Relaxed structures from a DFT study of interstitial Li in MoTe2 (P63/mmc)

They can include metastable forms and reference structures, such as a clean host or a free molecule. Learned potentials proposed many of the starting structures, and made any amorphous part.

A periodic cell (LiMo18Te36, atomic moments summing to 0.9 μB), relaxed in r2SCAN+rVV10:
55
Lattice="10.6266 0 0 5.3133 9.2029 0 0 0 14.1809" pbc="T T T"
Li 5.26 5.135 0.507
Te 1.754 1.047 1.827
Te 5.303 1.045 1.793
Te 8.825 1.05 1.802
Te 10.603 4.131 1.837
Te 8.859 7.209 1.792
Te 12.374 7.212 1.79
Te 3.42 4.068 1.895
Te 7.143 4.081 1.88
Te 5.294 7.277 1.874
Mo 3.548 1.996 3.626
Mo 7.056 2.015 3.622
Mo 10.576 2.045 3.611
Mo 5.282 5.141 3.599
Mo 8.853 5.211 3.624
Mo 12.329 5.225 3.628
Mo 7.122 8.204 3.622
Mo 10.621 8.221 3.607
Mo 14.096 8.235 3.621
Te 1.744 1.048 5.405
Te 5.306 1.039 5.434
Te 8.833 1.053 5.426
Te 3.5 4.115 5.377
Te 7.066 4.123 5.38
Te 10.6 4.117 5.398
Te 5.293 7.191 5.38
Te 8.865 7.213 5.435
Te 12.372 7.219 5.439
Te 3.525 2.068 8.757
Te 7.076 2.065 8.758
Te 10.614 2.082 8.816
Te 5.306 5.15 8.785
Te 8.861 5.157 8.758
Te 12.372 5.153 8.757
Te 7.09 8.225 8.758
Te 10.617 8.219 8.82
Te 14.142 8.227 8.758
Mo 3.479 4.098 10.541
Mo 7.14 4.091 10.544
Mo 5.305 7.269 10.543
Mo 1.792 1.044 10.579
Mo 8.818 1.044 10.58
Mo 5.305 1.102 10.579
Mo 10.619 4.164 10.582
Mo 8.82 7.179 10.58
Mo 12.421 7.178 10.58
Te 5.307 5.149 12.183
Te 3.526 2.089 12.382
Te 7.077 2.082 12.386
Te 10.614 2.08 12.353
Te 8.842 5.145 12.386
Te 12.392 5.143 12.385
Te 7.07 8.216 12.384
Te 10.617 8.218 12.352
Te 14.162 8.217 12.386

A periodic cell (LiMo18Te36, charge +1), relaxed in HSE06 with forces of up to 0.13 eV/Å left:
55
Lattice="10.6266 0 0 5.3133 9.2029 0 0 0 14.1809" pbc="T T T"
Li 15.924 9.189 0.012
Te 5.317 1.031 1.817
Te 3.544 4.094 1.817
Te 7.087 4.098 1.813
Te 10.629 4.098 1.821
Te 8.858 7.165 1.819
Te 12.402 7.165 1.819
Te 1.786 1.035 1.86
Te 8.841 1.042 1.861
Te 5.316 7.137 1.862
Mo 3.553 2.053 3.593
Mo 7.069 2.059 3.594
Mo 10.624 2.06 3.609
Mo 5.313 5.094 3.596
Mo 8.852 5.115 3.591
Mo 12.398 5.116 3.591
Mo 7.093 8.173 3.609
Mo 10.626 8.184 3.59
Mo 14.157 8.176 3.608
Te 1.782 1.031 5.369
Te 5.315 1.027 5.367
Te 8.848 1.032 5.371
Te 3.542 4.094 5.369
Te 7.09 4.097 5.372
Te 10.628 4.105 5.369
Te 5.315 7.151 5.372
Te 8.866 7.159 5.369
Te 12.392 7.16 5.37
Te 3.549 2.045 8.804
Te 7.074 2.046 8.805
Te 10.626 2.051 8.801
Te 5.311 5.1 8.806
Te 8.851 5.107 8.805
Te 12.396 5.107 8.806
Te 7.091 8.17 8.804
Te 10.624 8.176 8.806
Te 14.158 8.171 8.806
Mo 1.784 1.028 10.565
Mo 5.316 1.019 10.583
Mo 8.847 1.031 10.565
Mo 3.542 4.09 10.583
Mo 7.087 4.09 10.583
Mo 10.627 4.104 10.579
Mo 5.317 7.144 10.566
Mo 8.871 7.146 10.581
Mo 12.384 7.148 10.581
Te 10.626 2.06 12.313
Te 7.1 8.166 12.314
Te 14.151 8.169 12.31
Te 3.54 2.039 12.352
Te 7.083 2.041 12.353
Te 5.311 5.106 12.352
Te 8.852 5.105 12.36
Te 12.394 5.106 12.357
Te 10.624 8.173 12.357

A periodic cell (LiMo18Te36, net moment 1 μB), relaxed in HSE06:
55
Lattice="10.6266 0 0 5.3133 9.2029 0 0 0 14.1809" pbc="T T T"
Li 15.931 9.201 0.045
Te 5.319 1.032 1.81
Te 3.532 4.099 1.821
Te 7.098 4.094 1.805
Te 10.625 4.145 1.754
Te 8.87 7.153 1.796
Te 12.363 7.152 1.77
Te 1.768 1.03 1.872
Te 8.888 1.012 1.902
Te 5.318 7.139 1.855
Mo 3.557 2.053 3.581
Mo 7.068 2.063 3.58
Mo 10.651 2.212 3.599
Mo 5.319 5.088 3.582
Mo 8.877 5.113 3.579
Mo 12.357 5.135 3.58
Mo 7.137 8.128 3.598
Mo 14.08 8.073 3.598
Mo 10.625 8.175 3.579
Te 1.766 1.027 5.335
Te 5.32 1.031 5.348
Te 8.889 1.01 5.307
Te 3.532 4.098 5.339
Te 7.099 4.093 5.351
Te 10.626 4.155 5.412
Te 5.318 7.143 5.35
Te 8.878 7.148 5.37
Te 12.354 7.146 5.396
Te 3.547 2.044 8.81
Te 7.076 2.043 8.81
Te 10.625 2.05 8.809
Te 5.311 5.097 8.81
Te 8.852 5.11 8.819
Te 12.396 5.108 8.82
Te 7.09 8.172 8.81
Te 10.622 8.177 8.82
Te 14.159 8.171 8.81
Mo 1.782 1.028 10.574
Mo 5.315 1.021 10.593
Mo 8.849 1.027 10.573
Mo 3.545 4.087 10.592
Mo 7.087 4.088 10.592
Mo 10.627 4.1 10.594
Mo 5.315 7.143 10.572
Mo 8.866 7.151 10.595
Mo 12.389 7.152 10.594
Te 10.624 2.048 12.331
Te 7.085 8.172 12.33
Te 14.162 8.171 12.328
Te 3.539 2.039 12.365
Te 7.085 2.039 12.365
Te 5.312 5.107 12.364
Te 8.85 5.106 12.371
Te 12.398 5.106 12.367
Te 10.624 8.177 12.369

A periodic cell (LiMo18Te36, charge -1), relaxed in HSE06 with forces of up to 0.16 eV/Å left:
55
Lattice="10.6266 0 0 5.3133 9.2029 0 0 0 14.1809" pbc="T T T"
Li 3.511 2.021 0.497
Te 7.115 4.118 1.808
Te 10.629 4.125 1.798
Te 8.874 7.146 1.814
Te 12.378 7.148 1.819
Te 1.666 0.966 1.927
Te 5.387 0.983 1.907
Te 8.854 1.031 1.883
Te 3.545 4.167 1.901
Te 5.322 7.144 1.855
Mo 3.531 2.039 3.602
Mo 7.094 2.135 3.622
Mo 10.575 2.169 3.627
Mo 5.384 5.098 3.622
Mo 8.883 5.122 3.606
Mo 12.337 5.144 3.618
Mo 7.122 8.073 3.626
Mo 10.621 8.108 3.623
Mo 14.121 8.114 3.611
Te 1.739 1.01 5.347
Te 5.321 1.022 5.356
Te 8.854 1.018 5.357
Te 3.542 4.093 5.354
Te 7.126 4.119 5.421
Te 10.626 4.133 5.433
Te 5.313 7.145 5.381
Te 8.878 7.135 5.42
Te 12.387 7.149 5.413
Te 3.547 2.048 8.819
Te 10.614 2.049 8.771
Te 7.096 2.053 8.774
Te 5.331 5.119 8.77
Te 8.856 5.115 8.843
Te 12.374 5.123 8.767
Te 7.08 8.165 8.772
Te 10.626 8.158 8.768
Te 14.164 8.178 8.849
Mo 1.712 0.987 10.542
Mo 5.392 0.972 10.547
Mo 3.543 4.189 10.543
Mo 8.857 1.075 10.579
Mo 7.051 4.072 10.579
Mo 10.669 4.072 10.578
Mo 5.357 7.128 10.578
Mo 12.351 7.129 10.578
Mo 8.861 7.208 10.579
Te 3.547 2.051 12.16
Te 8.857 5.113 12.319
Te 14.165 8.175 12.31
Te 7.081 2.041 12.365
Te 10.635 2.039 12.362
Te 5.311 5.109 12.367
Te 12.396 5.112 12.369
Te 7.079 8.188 12.362
Te 10.629 8.175 12.372

A periodic cell (LiMo18Te36, charge -1, net moment 2 μB), relaxed in HSE06 with forces of up to 0.21 eV/Å left:
55
Lattice="10.6266 0 0 5.3133 9.2029 0 0 0 14.1809" pbc="T T T"
Li 3.466 2.008 0.468
Te 7.111 4.1 1.846
Te 10.632 4.15 1.782
Te 8.905 7.138 1.793
Te 12.39 7.157 1.804
Te 1.649 0.955 1.938
Te 5.366 0.995 1.872
Te 8.859 1.027 1.861
Te 3.538 4.155 1.884
Te 5.317 7.147 1.852
Mo 3.531 2.034 3.592
Mo 7.085 2.06 3.619
Mo 10.568 2.211 3.619
Mo 5.336 5.101 3.619
Mo 8.9 5.13 3.603
Mo 12.36 5.144 3.615
Mo 7.176 8.046 3.619
Mo 14.111 8.135 3.607
Mo 10.639 8.152 3.614
Te 1.722 0.996 5.321
Te 5.299 1.029 5.37
Te 8.861 1.017 5.367
Te 3.534 4.079 5.361
Te 7.116 4.102 5.378
Te 10.628 4.154 5.439
Te 8.909 7.132 5.426
Te 5.308 7.152 5.375
Te 12.395 7.16 5.418
Te 5.369 5.132 8.743
Te 7.084 8.117 8.734
Te 7.099 2.047 8.795
Te 10.619 2.056 8.81
Te 8.844 5.125 8.829
Te 12.381 5.125 8.806
Te 10.625 8.169 8.79
Te 3.496 2.071 8.863
Te 14.187 8.167 8.851
Mo 1.69 0.843 10.552
Mo 5.366 0.991 10.552
Mo 8.856 1.042 10.583
Mo 7.067 4.088 10.584
Mo 10.596 4.12 10.584
Mo 3.638 4.261 10.554
Mo 5.383 7.12 10.582
Mo 8.843 7.193 10.583
Mo 12.377 7.16 10.582
Te 3.49 2.074 12.135
Te 10.631 2.045 12.342
Te 8.843 5.125 12.346
Te 12.395 5.12 12.348
Te 14.186 8.166 12.321
Te 7.081 2.037 12.354
Te 5.35 5.123 12.407
Te 7.085 8.139 12.414
Te 10.625 8.188 12.36

A periodic cell (LiMo18Te36, charge +1), relaxed in DD-RSH-CAM with forces of up to 0.12 eV/Å left:
55
Lattice="10.6266 0 0 5.3133 9.2029 0 0 0 14.1809" pbc="T T T"
Li 15.924 9.189 0.012
Te 5.317 1.031 1.812
Te 3.544 4.095 1.813
Te 7.087 4.098 1.809
Te 10.629 4.098 1.817
Te 8.858 7.165 1.815
Te 12.402 7.165 1.815
Te 1.786 1.035 1.856
Te 8.841 1.043 1.857
Te 5.316 7.137 1.857
Mo 3.553 2.053 3.593
Mo 7.069 2.059 3.594
Mo 10.624 2.06 3.609
Mo 5.313 5.094 3.596
Mo 8.851 5.115 3.591
Mo 12.398 5.115 3.591
Mo 7.093 8.173 3.609
Mo 10.625 8.184 3.59
Mo 14.157 8.176 3.608
Te 1.782 1.031 5.373
Te 5.316 1.027 5.371
Te 8.848 1.033 5.375
Te 3.542 4.094 5.373
Te 7.09 4.097 5.375
Te 10.629 4.106 5.373
Te 5.315 7.151 5.376
Te 8.866 7.159 5.373
Te 12.392 7.16 5.374
Te 3.549 2.045 8.8
Te 7.074 2.046 8.801
Te 10.626 2.05 8.797
Te 5.311 5.1 8.802
Te 8.851 5.106 8.801
Te 12.395 5.107 8.802
Te 7.091 8.17 8.8
Te 10.624 8.176 8.803
Te 14.158 8.171 8.802
Mo 1.784 1.028 10.565
Mo 5.316 1.019 10.584
Mo 8.848 1.031 10.565
Mo 3.542 4.09 10.583
Mo 7.087 4.09 10.583
Mo 10.627 4.104 10.579
Mo 5.317 7.144 10.566
Mo 8.871 7.146 10.581
Mo 12.384 7.148 10.581
Te 10.626 2.06 12.317
Te 7.1 8.166 12.318
Te 14.151 8.169 12.314
Te 3.539 2.039 12.357
Te 7.082 2.04 12.357
Te 5.311 5.106 12.356
Te 8.852 5.104 12.364
Te 12.394 5.106 12.361
Te 10.624 8.172 12.361

A periodic cell (LiMo18Te36, net moment 1 μB), relaxed in DD-RSH-CAM with forces of up to 0.12 eV/Å left:
55
Lattice="10.6266 0 0 5.3133 9.2029 0 0 0 14.1809" pbc="T T T"
Li 15.931 9.201 0.043
Te 10.625 4.144 1.747
Te 5.318 1.031 1.804
Te 3.534 4.099 1.815
Te 7.098 4.095 1.798
Te 5.318 7.138 1.849
Te 8.872 7.152 1.788
Te 12.366 7.152 1.764
Te 1.768 1.03 1.868
Te 8.883 1.015 1.893
Mo 3.556 2.054 3.581
Mo 7.066 2.065 3.58
Mo 10.645 2.207 3.598
Mo 5.32 5.088 3.581
Mo 8.878 5.113 3.578
Mo 12.357 5.133 3.579
Mo 7.14 8.127 3.597
Mo 14.084 8.082 3.597
Mo 10.626 8.175 3.578
Te 1.765 1.027 5.34
Te 8.885 1.012 5.316
Te 3.533 4.098 5.343
Te 5.319 1.03 5.353
Te 7.099 4.094 5.357
Te 10.626 4.154 5.417
Te 5.318 7.143 5.356
Te 8.88 7.147 5.376
Te 12.357 7.147 5.4
Te 3.548 2.044 8.807
Te 7.076 2.043 8.806
Te 10.625 2.05 8.805
Te 5.312 5.097 8.806
Te 8.851 5.109 8.815
Te 12.396 5.107 8.818
Te 7.09 8.172 8.807
Te 10.622 8.177 8.817
Te 14.159 8.171 8.806
Mo 1.783 1.028 10.574
Mo 5.315 1.021 10.594
Mo 8.849 1.027 10.573
Mo 3.545 4.087 10.594
Mo 7.086 4.088 10.593
Mo 10.626 4.1 10.594
Mo 5.314 7.142 10.572
Mo 8.866 7.15 10.596
Mo 12.388 7.152 10.594
Te 10.624 2.049 12.335
Te 7.086 8.171 12.334
Te 14.161 8.17 12.332
Te 3.539 2.038 12.371
Te 7.085 2.039 12.371
Te 5.313 5.107 12.371
Te 8.85 5.106 12.377
Te 12.398 5.106 12.372
Te 10.624 8.177 12.375

A periodic cell (LiMo18Te36, charge -1), relaxed in DD-RSH-CAM:
55
Lattice="10.6266 0 0 5.3133 9.2029 0 0 0 14.1809" pbc="T T T"
Li 3.512 2.022 0.493
Te 7.114 4.118 1.802
Te 10.629 4.123 1.794
Te 5.322 7.145 1.848
Te 8.873 7.147 1.809
Te 12.379 7.149 1.813
Te 1.667 0.966 1.919
Te 5.387 0.983 1.901
Te 8.854 1.032 1.876
Te 3.545 4.168 1.895
Mo 3.531 2.039 3.599
Mo 7.094 2.132 3.621
Mo 10.577 2.16 3.626
Mo 5.382 5.098 3.621
Mo 8.882 5.122 3.605
Mo 12.338 5.143 3.617
Mo 7.119 8.079 3.625
Mo 10.621 8.109 3.622
Mo 14.124 8.118 3.609
Te 1.742 1.011 5.353
Te 5.32 1.022 5.361
Te 8.853 1.019 5.363
Te 3.542 4.093 5.359
Te 7.126 4.119 5.424
Te 10.627 4.13 5.435
Te 5.313 7.145 5.386
Te 8.877 7.135 5.423
Te 12.389 7.15 5.416
Te 3.547 2.048 8.819
Te 7.095 2.054 8.771
Te 10.614 2.05 8.768
Te 5.332 5.119 8.766
Te 8.856 5.116 8.839
Te 12.372 5.123 8.762
Te 7.08 8.164 8.769
Te 10.625 8.156 8.764
Te 14.164 8.178 8.848
Mo 1.71 0.985 10.543
Mo 5.395 0.969 10.548
Mo 3.543 4.193 10.544
Mo 8.857 1.076 10.58
Mo 7.053 4.073 10.58
Mo 10.668 4.073 10.579
Mo 5.357 7.127 10.579
Mo 12.35 7.128 10.579
Mo 8.861 7.206 10.58
Te 3.547 2.051 12.159
Te 8.857 5.113 12.326
Te 14.165 8.175 12.314
Te 7.08 2.041 12.37
Te 10.635 2.039 12.367
Te 5.312 5.108 12.373
Te 12.395 5.112 12.376
Te 7.08 8.187 12.368
Te 10.628 8.173 12.379

A periodic cell (LiMo18Te36, charge -1, net moment 2 μB), relaxed in DD-RSH-CAM with forces of up to 0.20 eV/Å left:
55
Lattice="10.6266 0 0 5.3133 9.2029 0 0 0 14.1809" pbc="T T T"
Li 3.471 2.01 0.47
Te 7.111 4.101 1.837
Te 10.631 4.15 1.776
Te 5.318 7.148 1.849
Te 8.907 7.136 1.785
Te 12.39 7.156 1.796
Te 1.649 0.955 1.93
Te 5.37 0.992 1.87
Te 8.858 1.029 1.853
Te 3.537 4.159 1.881
Mo 3.529 2.033 3.588
Mo 7.087 2.065 3.617
Mo 10.568 2.21 3.617
Mo 5.339 5.099 3.618
Mo 8.897 5.13 3.6
Mo 12.357 5.146 3.614
Mo 7.184 8.048 3.617
Mo 10.641 8.145 3.612
Mo 14.103 8.136 3.605
Te 1.725 0.997 5.325
Te 5.3 1.028 5.368
Te 8.859 1.019 5.37
Te 3.533 4.08 5.36
Te 7.116 4.103 5.383
Te 10.627 4.154 5.441
Te 8.911 7.131 5.431
Te 5.309 7.154 5.375
Te 12.394 7.159 5.422
Te 5.368 5.132 8.734
Te 7.083 8.116 8.729
Te 7.1 2.049 8.793
Te 10.618 2.056 8.806
Te 8.842 5.126 8.83
Te 12.38 5.126 8.802
Te 10.624 8.168 8.788
Te 3.498 2.069 8.86
Te 14.188 8.167 8.851
Mo 1.691 0.841 10.554
Mo 5.369 0.99 10.554
Mo 8.857 1.043 10.585
Mo 7.062 4.09 10.586
Mo 10.594 4.12 10.587
Mo 3.641 4.262 10.555
Mo 5.385 7.117 10.585
Mo 8.839 7.196 10.585
Mo 12.378 7.161 10.584
Te 3.492 2.072 12.138
Te 14.186 8.166 12.325
Te 7.081 2.038 12.36
Te 10.63 2.044 12.351
Te 5.349 5.122 12.42
Te 8.84 5.126 12.351
Te 12.394 5.121 12.355
Te 7.084 8.138 12.424
Te 10.625 8.186 12.366

A periodic cell (LiMo18Te36, atomic moments summing to 0.9 μB), relaxed in r2SCAN+rVV10:
55
Lattice="10.6266 0 0 5.3133 9.2029 0 0 0 14.1809" pbc="T T T"
Li 15.929 9.201 0.039
Te 10.629 4.136 1.735
Te 1.773 1.032 1.84
Te 5.317 1.034 1.775
Te 3.536 4.095 1.788
Te 7.095 4.094 1.774
Te 5.317 7.125 1.818
Te 8.861 7.161 1.783
Te 12.377 7.161 1.758
Te 8.879 1.018 1.872
Mo 3.557 2.052 3.577
Mo 7.066 2.066 3.575
Mo 10.65 2.191 3.593
Mo 5.319 5.087 3.579
Mo 8.879 5.111 3.572
Mo 12.362 5.134 3.573
Mo 7.101 8.135 3.592
Mo 14.116 8.084 3.594
Mo 10.627 8.181 3.573
Te 8.884 1.014 5.329
Te 1.766 1.026 5.356
Te 5.319 1.033 5.369
Te 3.534 4.095 5.359
Te 7.099 4.094 5.37
Te 10.631 4.146 5.417
Te 5.318 7.136 5.381
Te 8.87 7.155 5.37
Te 12.367 7.154 5.396
Te 3.547 2.044 8.793
Te 7.075 2.043 8.794
Te 10.624 2.049 8.792
Te 5.31 5.095 8.794
Te 8.851 5.109 8.8
Te 12.396 5.108 8.801
Te 7.089 8.171 8.794
Te 10.622 8.178 8.801
Te 14.159 8.171 8.793
Mo 1.783 1.029 10.579
Mo 5.314 1.021 10.6
Mo 8.847 1.028 10.579
Mo 3.544 4.086 10.6
Mo 7.086 4.088 10.6
Mo 10.626 4.1 10.597
Mo 5.315 7.14 10.578
Mo 8.868 7.15 10.599
Mo 12.387 7.152 10.597
Te 3.539 2.039 12.398
Te 7.085 2.04 12.398
Te 10.624 2.054 12.356
Te 5.312 5.106 12.397
Te 8.852 5.107 12.402
Te 12.396 5.108 12.398
Te 7.091 8.169 12.355
Te 10.625 8.176 12.4
Te 14.156 8.167 12.352
